DFT results

formula; symmetry; system; experimental value; method; result
Ga2GeSiO7; Cm; -; -; DFT-PBE; "a-axis length 6.585 Å; lattice constant b 8.118 Å; cell parameter along the c axis 4.996 Å; ρ 4.634 g/cm^3; ⟨dNN⟩ 1.729 Å; β angle of the conventional unit cell 109.1 degrees"
NaI (sodium iodide); Fm-3m; substitutional Te on the I site (Te(I)), 1 out of 16; -; DFT-PBEsol; "a-axis length 6.393 Å; ⟨dNN⟩ (dopant site, 6-fold coordination) 3.197 Å; atomic volume change ΔΩ/Ω0 0.072 %"
In2AlPAs2; Cm; Fe substituting for Al, 25% Fe; -; DFT-PBE; "a-axis length 13.90 Å; lattice constant b 4.204 Å; cell parameter along the c axis 5.944 Å; ⟨dNN⟩ (dopant site, 4-fold coordination) 2.405 Å; atomic volume change ΔΩ/Ω0 -0.530 %"
zirconium tantalum carbide (ZrTaC2); P4/mmm; substitutional Mn on the Ta site (Mn(Ta)), 1 out of 8; -; DFT-PBE; "a-axis length 3.240 Å; cell parameter along the c axis 4.567 Å; ⟨dNN⟩ (dopant site, 6-fold coordination) 2.312 Å; atomic volume change ΔΩ/Ω0 -0.380 %"
Cd2SSe; P3m1; substitutional Au on the Cd site (Au(Cd)) (next to 3 S and 1 Se), 1 out of 18; -; DFT-PBE; "a-axis length 4.277 Å; cell parameter along the c axis 6.999 Å; ⟨dNN⟩ (dopant site, 4-fold coordination) 2.556 Å; atomic volume change ΔΩ/Ω0 -0.721 %"
LaNi2P2; I4/mmm; Co substituting for Ni, 1 in 10; -; DFT-PBE; "a-axis length 4.003 Å; cell parameter along the c axis 9.686 Å; ⟨dNN⟩ (dopant site, 4-fold coordination) 2.276 Å; atomic volume change ΔΩ/Ω0 -0.023 %"
Ru2RhPt intermetallic; P3m1; -; -; DFT-PBEsol; "a-axis length 2.704 Å; cell parameter along the c axis 17.46 Å"
lead titanium ruthenium oxide (Pb2TiRuO6); I4/m; substitutional F on the O site (F(O)) (site 1 of 2), 8.33% F doping; -; DFT-PBEsol; "a-axis length 5.597 Å; cell parameter along the c axis 7.876 Å; ⟨dNN⟩ (dopant site, 2-fold coordination) 2.117 Å; atomic volume change ΔΩ/Ω0 2.183 %"
Sb3O7F; Cmmm; -; -; DFT-PBE; "a-axis length 6.507 Å; lattice constant b 10.98 Å; cell parameter along the c axis 3.832 Å; ρ 6.018 g/cm^3; ⟨dNN⟩ 1.984 Å; mean nearest-neighbour (NN) distance of antimony for a coordination number of 6 2.029 Å"
Ga2CO; P3m1; substitutional N on the C site (N(C)), 1 out of 9; -; DFT-PBEsol; "a-axis length 3.305 Å; cell parameter along the c axis 5.201 Å; ⟨dNN⟩ (dopant site, 4-fold coordination) 1.968 Å; atomic volume change ΔΩ/Ω0 -0.253 %"
Mg2AsH; P4/mmm; -; -; DFT-PBEsol; "a-axis length 4.217 Å; cell parameter along the c axis 3.618 Å"
AgAlOSe; R3m; -; -; PBE+D3(BJ); "a-axis length 2.955 Å; cell parameter along the c axis 26.49 Å; ρ 5.717 g/cm^3; ⟨dNN⟩ 2.319 Å; mean nearest-neighbour (NN) distance of aluminum for a coordination number of 3 1.833 Å"
TaVO5; P21/m; N substituting for O (next to 1 V), 5% N; -; DFT-r2SCAN; "a-axis length 3.915 Å; lattice constant b 3.733 Å; cell parameter along the c axis 12.38 Å; avg. dopant–NN distance 1.662 Å; atomic volume change ΔΩ/Ω0 0.248 %"
tetragonal hafnium oxide; -; +1% biaxial strain in the (001) plane; -; DFT-PBE; "a-axis length 3.639 Å; cell parameter along the c axis 5.201 Å"
SnSiGe2; P1; -; -; DFT-PBE; "a-axis length 4.168 Å; lattice constant b 7.208 Å; cell parameter along the c axis 7.241 Å"
rock-salt niobium carbide; -; -; a = 4.461 Å (γ, fcc (rock-salt)), density = 7.78 g/cm³ (B1 (rock salt)); DFT-PBEsol; "a-axis length 4.451 Å; ρ 7.901 g/cm^3; ⟨dNN⟩ 2.226 Å; mean nearest-neighbour (NN) distance of niobium for a coordination number of 6 2.226 Å"
R8 silicon; -; Al substitutional (Al(Si)) (site 2 of 2), 1 out of 32; -; DFT-r2SCAN; "a-axis length 9.436 Å; cell parameter along the c axis 5.667 Å; ⟨dNN⟩ (dopant site, 4-fold coordination) 2.473 Å; atomic volume change ΔΩ/Ω0 0.322 %"
Zr2AlAsTe2; P-4m2; Ga substituting for Al, 1 in 4; -; DFT-PBE; "a-axis length 3.797 Å; cell parameter along the c axis 9.423 Å; ⟨dNN⟩ (dopant site, 8-fold coordination) 2.799 Å; atomic volume change ΔΩ/Ω0 -0.135 %"
VS2O8; R3; substitutional F on the O site (F(O)) (site 8 of 8), 1 out of 24; -; DFT-r2SCAN; "a-axis length 8.284 Å; cell parameter along the c axis 22.25 Å; avg. dopant–NN distance 1.668 Å; atomic volume change ΔΩ/Ω0 2.171 %"
Fe2CoNi; P4/mmm; -; -; DFT (LDA); "a-axis length 2.855 Å; cell parameter along the c axis 5.194 Å"
B2AlSb3; Cm; -; -; DFT-PBEsol; "a-axis length 6.813 Å; lattice constant b 11.77 Å; cell parameter along the c axis 3.872 Å"
sillimanite (Al2SiO5); Pnma; Y substituting for Al (6-fold site), 1 in 8; -; DFT-r2SCAN; "a-axis length 7.847 Å; lattice constant b 5.906 Å; cell parameter along the c axis 7.638 Å; ⟨dNN⟩ (dopant site, 6-fold coordination) 2.181 Å; atomic volume change ΔΩ/Ω0 6.700 %"
strontium vanadium nitride (SrVN2); P2_1/c; -; -; DFT-PBEsol; "a-axis length 6.272 Å; lattice constant b 7.289 Å; cell parameter along the c axis 5.573 Å; ρ 4.764 g/cm^3; ⟨dNN⟩ 1.994 Å; β angle of the conventional unit cell 114.3 degrees"
Ti3AlC2; P63/mmc; -; a = 3.079, c = 18.589 Å (polycrystal, Rietveld refinement); DFT-PBE; "a-axis length 3.079 Å; cell parameter along the c axis 18.66 Å"